Crystal  Symmetry  Case  Method  Remark  Result  measured
CaMg₂Ga₂N₄  Cm  -  HSE06  -  computed bandgap 2.87 eV  -
In₅C₃  Pma2  -  r²SCAN  -  net magnetization 0.00 μB per atom  -
CaBi₂TeSe₃  R-3m  -  r²SCAN  -  mass per unit volume 6.37 g/cm³; decomposition energy ΔE_d (compound minus competing phases) 12 meV/atom; cohesive energy 3.28 eV atom⁻¹  -
Li₄Si₃(BF₄)₄F₁₂  R3  -  G0W0@r²SCAN, before the exciton  -  computed G₀W₀ quasiparticle gap (excitonic effects neglected) 13.49 eV  -
Pt8ReO4(PO4)(SO4)6  P-4  (100) surface  r²SCAN  may be polar  γ_surf 0.62 J m-2  -
Mn4BeAlB4  I-4m2  -  r²SCAN  -  mass per unit volume 5.63 g/cm³; cohesive energy 4.86 eV atom⁻¹; density of states at the Fermi level 0.261 per eV per atom  -
Pt2GaB2  P-3m1  -  r²SCAN  -  volume 12.7 Å^3/atom  -
AuScHfO₅  P1  -  r²SCAN  -  volume 13.2 Å^3/atom  -
CuNi₄O₅  I4/m  -  r²SCAN+U  -  G-modulus 93 GPa; E-modulus 242 GPa  -
Sc₃Co₃SnSi₂  P-62m  -  r²SCAN  -  largest site-resolved magnetic moment 1.48 μ_B; net magnetization 0.00 T; modulus of the electron spin polarization P(E_F) 0.00 %; min(E_non-FM) − E_FM -11.1 meV per magnetic atom  -
HgSiS2F6  P-1  -  HSEsol  -  net magnetization 0.00 μB per atom  -
marcasite iron ditelluride  Pnnm  -  r²SCAN  -  B_0 97 GPa  -
MnPdAl  P4/mmm  -  r²SCAN  the magnetic order is undecided  net magnetization 1.35 μB per atom  -
Mg4Hf3V2N9  C2/m  -  r²SCAN  -  largest site-resolved magnetic moment 1.05 μ_B; net magnetization 0.00 T; modulus of the electron spin polarization P(E_F) 0.00 %; min(E_non-FM) − E_FM -64 meV per magnetic atom  -
Y₅B  P6₃/mmc  -  r²SCAN  -  computed bandgap 0.00 eV  -
Li4CaTeI4  P3m1  -  r²SCAN  -  G-modulus 8 GPa; E-modulus 20 GPa  -
NiAs-type NiTe  P63/mmc  -  r²SCAN  -  volume 18.5 Å^3/atom  volume = 18.15 Å³/atom (diffraction)
pyrochlore Lu2V2O7  Fd-3m  -  r²SCAN+U  -  volume 11.0 Å^3/atom  -
Ti₃NbFe₈Sn₄  Pm-3m  -  r²SCAN  -  mass per unit volume 8.26 g/cm³; decomposition energy ΔE_d (compound minus competing phases) 60 meV/atom; cohesive energy 4.53 eV atom⁻¹; density of states at the Fermi level 0.43 per eV per atom  -
BaYbInF₇  P2/c  -  r²SCAN  -  volume 14.7 Å^3/atom  -
BaMnO₂  I-42d  -  HSE06  -  computed direct gap E_g^dir 3.52 eV; computed SOC-corrected band gap 2.94 eV  -
ScZr₃N₅  P-1  -  r²SCAN  -  decomposition energy ΔE_d (compound minus competing phases) 15 meV/atom  -
Be₂B₆O₁₁  P1  -  HSE06  -  computed bandgap 8.75 eV  -
Co₂ZnSi  Fm-3m  -  r²SCAN  -  B_0 214 GPa  -